Computed values

Q: What does GGA-PBEsol give for Ga2Al2SiO8 (Cm) (biaxially strained by +1.5% in the (001) plane, cell otherwise fixed)?
A: The average electron effective mass is 0.35 m_e.

Task: estimate the GGA-PBEsol result for RbC8 (P6/mmm).
Answer: unit-cell parameter a 4.959 Å, lattice parameter c 5.566 Å, ρ 2.544 g/cm^3, average distance from each atom to its closest neighbor 1.620 Å, shortest bond length from Rb to its first coordination sphere 3.130 Å and maximum first-shell bond length around rubidium 3.130 Å

Task: estimate the GGA-PBE result for ZrSi5N8 (Pm) (+1.5% biaxial strain in the (010) plane).
Answer: unit-cell parameter a 7.947 Å, unit cell dimension b 2.986 Å, lattice parameter c 7.999 Å, ρ 3.410 g/cm^3, average distance from each atom to its closest neighbor 1.775 Å and shortest bond length from Si to its first coordination sphere 1.709 Å

Task: estimate the DFT-LDA result for Sn4Ge3C (P-43m).
Answer: formation enthalpy 0.4 eV/atom

Task: estimate the DFT-LDA result for InS (C2/m).
Answer: lowest zone-center optical phonon frequency (negative if imaginary) 53.03 cm^-1

Task: estimate the revPBE result for MoWO5 (I4mm) (under an applied pressure of 3 GPa).
Answer: volume 18 Å3/atom

Q: What does GGA-PBE give for HfZrGe2O8 (I-4) (-1% biaxial strain in the (001) plane) (remark: doubtful)?
A: The directionally averaged hole effective mass (harmonic mean) is 1.481 m_e.

Q: What does MACE-MPA-0 (machine-learned potential) give for LiIn (Pm-3m) (lattice parameters set to RhIn values)?
A: The polycrystalline longitudinal elastic wave velocity vl is 4.324 km/s, the polycrystalline transverse sound velocity is 2.309 km/s and the elastic-constant Debye temperature TD is 298.7 K.

Q: What does AM05 give for LaOs4Bi12 (Im-3) (remark: doubtful: it includes the strain energy of another functional's geometry)?
A: The formation enthalpy is 0.2 eV/atom.

Task: estimate the GFN1-xTB (tight binding) result for Bi2Se (P-3m1) (-1.2% biaxial strain in the (10-10) plane).
Answer: energy difference ΔE with respect to the unstrained lattice -1.602 meV/atom and average in-plane normal stress (+ tensile, − compressive) -1.308 GPa

Q: What does GGA-PBEsol give for TaNbCr4 (F-43m) (-2% biaxial strain in the (001) plane)?
A: The volume is 13 Å3/atom.

Q: What does DFT-LDA give for W3NbSe2Te6 (Pm) (remark: doubtful: it includes the strain energy of another functional's geometry)?
A: The formation enthalpy is -0.3 eV/atom.

Q: What does HSE06@PBE give for Y2MgSe4 (Fd-3m)?
A: The computed direct gap Eg,dir is 2.253 eV.

Q: What does r2SCAN+SOC give for MoTiN2 (P-6m2) (lattice parameters set to ZrTiN2 values)?
A: The density of states N(E) averaged over approximately EF ± 0.2 eV is 0.710 states/eV per atom and the average Fermi velocity is 2.883 10⁵ m/s.

Task: estimate the DFT-LDA result for TaWO4 (Cmmm) (remark: doubtful: it includes the strain energy of another functional's geometry).
Answer: formation enthalpy -2.6 eV/atom

Q: What does GGA-PBEsol give for cubic Laves phase YRh2 (-0.75% biaxial strain parallel to (001))?
A: The ρ is 9.540 g/cm^3, the average distance from each atom to its closest neighbor is 2.765 Å, the shortest bond length from Y to its first coordination sphere is 3.069 Å, the maximum first-shell bond length around yttrium is 3.218 Å and the strain along the (001) plane normal is 0.860 %.

Task: estimate the GGA-PBE result for PdCo (P-3m1) (-1% biaxial strain parallel to (0001)) (remark: not the ground state).
Answer: largest local spin magnetic moment μ_spin 1.857 μ_B, energy difference ΔE with respect to the unstrained lattice 2.960 meV/atom and average in-plane normal stress (+ tensile, − compressive) -3.441 GPa
In experiments on unstrained PdCo (alloy, Fm-3m), the ordered moment is 2 μB (for Co, neutron diffuse scattering).

Q: What does HSE06@PBE give for SrMgOS (R3m)?
A: The computed direct gap Eg,dir is 3.331 eV.

Q: What does GGA-PBEsol give for Ruddlesden–Popper Sr3Ru2O7 (I4/mmm) (uniaxial [110] strain of -4.5%)?
A: The density of states N(E) averaged over approximately EF ± 0.4 eV is 0.533 states/eV per atom, the spin polarization P close to the Fermi level is 3.29 % and the uniaxial normal stress (compression negative) is -6.580 GPa.

Task: estimate the GGA-PBEsol result for Cr2WMoN4 (P3m1) (remark: doubtful).
Answer: volume 9 Å3/atom

Q: What does MACE-MPA-0 (machine-learned potential) give for Ca2Cd6SiGe (P4mm) (uniaxial [001] strain of -0.8%)?
A: The volume is 25 Å3/atom.

Task: estimate the PET-OMAD-S (machine-learned potential) result for Hg3PAs (P-6m2).
Answer: formation enthalpy 0.2 eV/atom

Q: What does GGA-PBEsol give for GeSiO4 (P-421m)?
A: The volume is 9 Å3/atom.

Q: What does GLLB-SC give for Zn3SSeTe (P3m1) (-1.5% biaxial strain in the (0001) plane)?
A: The directionally averaged hole effective mass (harmonic mean) is 0.265 m_e.